First-principles data

Rb2GdAgI6 (space group #225); PBE+U; largest spin moment on one atom: 6.870 μB
CaMnSnO4 (space group #74), uniaxial strain ∥ [100]: +1%; PBE; lattice constant a: 6.523 Å; lattice constant b: 6.505 Å; lattice constant c: 9.323 Å; density: 4.663 g/cm³; mean distance to the nearest neighbour: 2.138 Å; shortest distance from Mn to its first shell of neighbours: 2.195 Å
Zr2S3Se (space group #156); MACE-MPA-0+D3(BJ) (machine-learned potential); bulk modulus: 41 GPa
cubic ScF3; r²SCAN (remark: doubtful); electron effective mass: 1.65 m_e
Sr2ScNbO6 (space group #123); MACE-MPA-0 (machine-learned potential); bulk modulus: 147 GPa
MgMnZr2O6 (space group R3); PBE+U; formation energy: -3.32 eV/atom
Rb4SeS4 (space group #215); PBEsol; electron effective mass: 1.87 m_e
rhombohedral perovskite LaAlO3; PBE; calculated band gap: 4.04 eV [experimental value: band gap = 5.6 eV (single crystal, optical measurement)]
HfZrSi2O8 (space group I-4m2), -3% biaxial strain in the (001) plane; LDA; lattice constant a: 6.346 Å; lattice constant c: 6.059 Å; density: 6.178 g/cm³; mean distance to the nearest neighbour: 1.679 Å; shortest distance from Zr to its first shell of neighbours: 2.039 Å; longest distance from Zr to its first shell of neighbours: 2.279 Å
Gd2Co7-type La2Ni7, -2% biaxial strain parallel to (0001); PBEsol; density of states within about 0.4 eV of the Fermi level: 0.894 states/eV per atom; energy relative to the unstrained cell: 9.223 meV/atom; mean in-plane stress, positive in tension: -5.249 GPa
WC-type TaN; PBE (remark: without LO-TO splitting); highest zone-center phonon: 533 cm-1
Mg3Zn2CdTe6 (space group #157); HSEsol; calculated smallest direct gap: 2.196 eV
GeSi5 (space group Pmma), -0.8% uniaxial strain along [010]; Tersoff (force field); volume: 20.4 Å³/atom
Sr2AgCrO4 (space group #123); PET-OMat-S (machine-learned potential) (remark: not the ground state); shear modulus (Hill average): 53.47 GPa; Young's modulus (Hill average): 135.4 GPa; elastic constant C11: 247.2 GPa; elastic constant C12: 103.2 GPa; elastic constant C13: 24.62 GPa; elastic constant C33: 138.0 GPa
TeBr2 (space group #136); rev-vdW-DF2; hole mass (harmonic mean over directions): 0.572 m_e
SrPbSnTiO6 (space group #82), +1.5% equibiaxial strain in (100), other strain components zero; LDA; mean distance to the nearest neighbour: 2.090 Å; shortest distance from O to its first shell of neighbours: 1.950 Å; longest distance from O to its first shell of neighbours: 2.080 Å
GeSi3O8 (space group #143), -2.4% biaxial strain parallel to (0001); AM05; energy relative to the unstrained cell: 4.604 meV/atom; mean in-plane stress, positive in tension: -2.098 GPa
TaNiAl2 (space group #139); PBEsol; density: 8.425 g/cm³; mean distance to the nearest neighbour: 2.723 Å; lattice constant a: 3.851 Å; lattice constant c: 7.803 Å; mean distance from the Al site to its 12 nearest neighbours: 2.735 Å
LaYF6 (space group #10); PET-MAD-S 1.6 (machine-learned potential); volume: 16.2 Å³/atom
PbHgS2 (space group P3m1); PBE; formation energy: -0.23 eV/atom
SiGe (space group P3m1); Tersoff (force field); volume: 21.3 Å³/atom
TaRu3N4 (space group #164); PBE; density: 10.29 g/cm³; mean distance to the nearest neighbour: 2.090 Å; lattice constant a: 2.985 Å; lattice constant c: 11.30 Å; mean distance from the Ru site to its 6 nearest neighbours: 2.288 Å
RuIrO4 (space group #113), +3% equibiaxial strain in (110), other strain components zero; r²SCAN; density of states within about 0.4 eV of the Fermi level: 0.493 states/eV per atom; energy relative to the unstrained cell: 41.91 meV/atom; mean in-plane stress, positive in tension: 19.93 GPa
ZnTe (space group F-43m); GW (G₀W₀@PBE); calculated band gap: 1.95 eV [experimental value: band gap = 2.2 eV (sphalerite)]
Ba2ZrPbO6 (space group #87), +1.6% biaxial strain parallel to (001); PBEsol; strain normal to the (001) plane: -1.052 %
AlIn3N4 (space group #25); PBE+D3(BJ); volume: 15.2 Å³/atom
zinc-blende CdTe; PBE+D3(BJ); calculated smallest direct gap: 0.779 eV [experimental value: band gap = 1.44 eV (298 K)]
HfZr2SiO8 (space group C2/m), -2% uniaxial strain along [100]; MS2; electron effective mass: 0.69 m_e
FeNi3Si2 (space group #164); SevenNet-0 (machine-learned potential); elastic constant C11: 229.6 GPa; elastic constant C12: 192.7 GPa; elastic constant C13: 96.77 GPa; elastic constant C33: 311.6 GPa; elastic constant C44: 31.55 GPa
MgZnO2 (space group #26), uniaxial strain ∥ [100]: +0.8%; PET-MAD-S 1.6 (machine-learned potential) (remark: without LO-TO splitting); highest zone-center phonon: 559 cm-1
Li2I3 (space group R-3c); AM05 (remark: doubtful: it includes the strain energy of another functional's geometry); formation energy: -0.88 eV/atom
AgAlAs2P2 (space group C2), at 0.5 GPa; MACE-MPA-0 (machine-learned potential); volume: 21.3 Å³/atom